| compound | space group | case | experiment | functional | remark | result |
|---|---|---|---|---|---|---|
| MgCoRuZr | F-43m, No. 216 | at the lattice parameters of ZrRuCoAl | - | DFT (PBEsol) | - | average DOS within approximately ±0.2 eV of the Fermi level 0.739 states/eV per atom; Fermi velocity averaged over the Fermi surface 3.791 10⁵ m/s; maximum spin magnetic moment on a single atom 0.000 μB |
| Zr4Cr2IrRh | P4/mmm | - | - | DFT (PBEsol) | - | E_f -0.35 eV atom⁻¹ |
| PbSrBaF6 | Imm2, No. 44 | - | - | rVV10 | - | calculated bandgap energy 4.70 eV |
| NiMn3 | Pm-3n, No. 223 | - | - | MEAM (force field) | without LO-TO splitting | highest phonon wavenumber at q = 0 (without LO–TO splitting) 298 1/cm |
| MgGeO3 | R3, No. 146 | -1.2% (0001) biaxial strain | - | PET-OMAD-S+D3(BJ) (machine-learned potential) | - | strain energy per atom 3.699 meV/atom; mean in-plane stress σ∥ (positive = tensile) -5.306 GPa |
| Ag4Ni3Mo | R3m, No. 160 | - | - | PET-OMat-S (machine-learned potential) | - | K0 135 GPa |
| Pt3Na2O4 | Immm, No. 71 | - | - | HSE06 hybrid DFT | - | calculated smallest valence-to-conduction band gap at the same k-point 1.846 eV |
| Co2Cu3Fe3 | Pm | - | - | r2SCAN meta-GGA | - | cell volume per atom 11.5 Å^3/atom |
| HgPb3SSe3 | Cm, No. 8 | - | - | MACE-MPA-0 (machine-learned potential) | - | lowest optical-branch frequency at the BZ center (negative for an imaginary mode) 28.39 1/cm |
| Ti2Si2MoC5 | P3m1 | P3m1 order with 0% unlike pairs | - | BLYP | doubtful: it includes the strain energy of another functional's geometry | energy difference ΔE with respect to the P3m1 arrangement having 25% dissimilar-atom pairs 25.22 meV/atom |
| InPt2Ca2 | C2/c, No. 15 | +1% (100) biaxial strain | - | r2SCAN meta-GGA | - | distance from Ca to its farthest first-shell neighbor 3.764 Å; ε⊥ (normal to the (100) plane) -1.006 % |
| Ta2O5 | Pmmn | +1% uniaxial strain along [100] | Ta2O5 (phase not stated): band gap 4.0 eV (n-type) | LC-ωPBE | - | calculated bandgap energy 8.93 eV |
| CrTiHf2N4 | Pmm2, No. 25 | +1.6% (100) biaxial strain | - | r2SCAN meta-GGA | - | net magnetization 0.29 Bohr magnetons per atom |
| Ga3Cr7 | C2/m, No. 12 | uniaxial [010] strain of +4.5%, laterally clamped | - | DFT (PBEsol) | doubtful | average nearest-neighbor distance 2.458 Å; min. Cr–1NN distance 2.389 Å; distance from Cr to its farthest first-shell neighbor 3.116 Å |
| SiGe4C3 | I-42m, No. 121 | +4.5% equibiaxial strain in (100), other strain components zero | - | SCAN+rVV10 | - | strain energy per atom 56.73 meV/atom; mean in-plane stress σ∥ (positive = tensile) 12.90 GPa |
| ZrInAl2 | P4/mmm | - | - | MACE-MPA-0 (machine-learned potential) | - | K0 92 GPa |
| SnGe11Si2 | R3m | at 6 GPa | - | DFT (PBEsol) | - | cell volume per atom 21.4 Å^3/atom |
| GaBiO3 | R-3c, No. 167 | - | - | SevenNet-l3i5 (machine-learned potential) | - | cell volume per atom 12.0 Å^3/atom |
| cubic TiBaO3 | Pm-3m, No. 221 | - | volume 13.14 Å³/atom (298 K, diffraction) | DFT (PBEsol) | - | cell volume per atom 12.5 Å^3/atom |
| cubic antiperovskite Ca3GeO | Pm-3m, No. 221 | +1% (001) biaxial strain | - | r2SCAN meta-GGA | - | strain energy per atom 1.802 meV/atom; mean in-plane stress σ∥ (positive = tensile) 1.509 GPa |
| Mo3WTe8 | Imm2 | -0.8% uniaxial strain along [100] | - | r2SCAN+rVV10 | - | calculated smallest valence-to-conduction band gap at the same k-point 1.054 eV |
| Zn2SbPO6 | Cmcm, No. 63 | - | - | HSE06 hybrid DFT | - | me* 0.82 m0 |
| RuTi3 | Fm-3m, No. 225 | at a pressure of 5 GPa | - | BEEF-vdW | - | net magnetization 0.50 Bohr magnetons per atom |
| SnAlAuSe4 | I-4, No. 82 | - | - | DFT (PBEsol) | - | strong optical absorption onset E_onset at 10 μm⁻¹ 1.289 eV; R at 589 nm 27.93 %; refractive index at 589 nm 3.140; k (589 nm) 0.536; refractive index at 193 nm 1.906; k (193 nm) 1.980 |
| YTaO4 | Cmc21 | - | YTaO4 (phase not stated): optical gap 5.0 eV (luminescence excitation spectrum) | HSE06 hybrid DFT | - | calculated bandgap energy 5.08 eV |
| Al3Pt2Co3 | R-3m, No. 166 | at the lattice parameters of Co3Pt2Ni3 | - | r2SCAN meta-GGA | - | calculated bandgap energy 0.00 eV |
| MoOBr2 | C2/m | at 4 GPa | - | r2SCAN+rVV10 | - | average DOS within approximately ±0.2 eV of the Fermi level 0.360 states/eV per atom |
| Ni6Ti2B | Fm-3m, No. 225 | - | - | BEEF-vdW | - | average DOS within approximately ±0.2 eV of the Fermi level 1.481 states/eV per atom |
| AuSrP | P63/mmc, No. 194 | - | - | DFT (PBEsol) | - | K0 73 GPa |
| Cu3Pb3Se5Te | P3m1 | - | - | HSE06 hybrid DFT | - | average DOS within approximately ±0.4 eV of the Fermi level 0.431 states/eV per atom |
| WYN3 | P21/m, No. 11 | - | - | DFT (PBEsol) | - | calculated bandgap energy 1.32 eV |
| ordered Si0.375Ge0.625 | R3m, No. 160 | +3% (0001) biaxial strain | - | DFT (PBEsol) | - | cell volume per atom 22.7 Å^3/atom |